Formula  Symmetry  Case  experimental value  Method  Remark  Calculated Eg [eV]
tetragonal TaFeBa2O6  P4/mmm  +2.4% uniaxial strain along [100], other dimensions held  -  DFT-PBE  not the ground state  0.0
trigonal HgSn2Se3  P-3m1  -  -  DFT-PBE  -  0.0
trigonal ScGe2SbTe5  P3m1  -  -  rVV10  -  0.4
orthorhombic Y4PbSrO8  Amm2  on the lattice of SrPbLa4O8  -  DFT-PBE  -  2.8
tetragonal AlInP2  P-4m2  +1% biaxial strain in the (001) plane  Al0.5In0.5P (alloy, F-43m): smallest direct gap = 2.69 eV (film, 5 K)  GLLB-SC  -  2.5
tetragonal Ni3Fe3CoMn  P-4m2  on the lattice of MnCoPt3Ni3  -  DFT-PBE  -  0.0
cubic RuAl  Pm-3m  on the lattice of HfRu  -  PW91  -  0.0
cubic CoHfSi  F-43m  on the lattice of VCoSi  -  DFT-PBE  -  0.0
cubic MoK3F6  Fm-3m  -  -  DFT-r2SCAN  -  2.2
MoWO6  -  nanosheet  -  DFT-PBEsol  doubtful: the gap is so narrow that the bands may be crossed or inverted  0.0
orthorhombic SnPbF4  C2221  -  SnPbF4 (fluorite, Fm-3m): band gap = 3.5 eV (quenched to room temperature)  HSE06@PBE  -  4.1
tetragonal HgCdI4  P-4m2  -2.25% biaxial strain in the (001) plane, other dimensions held  -  HSE06@PBE  -  2.4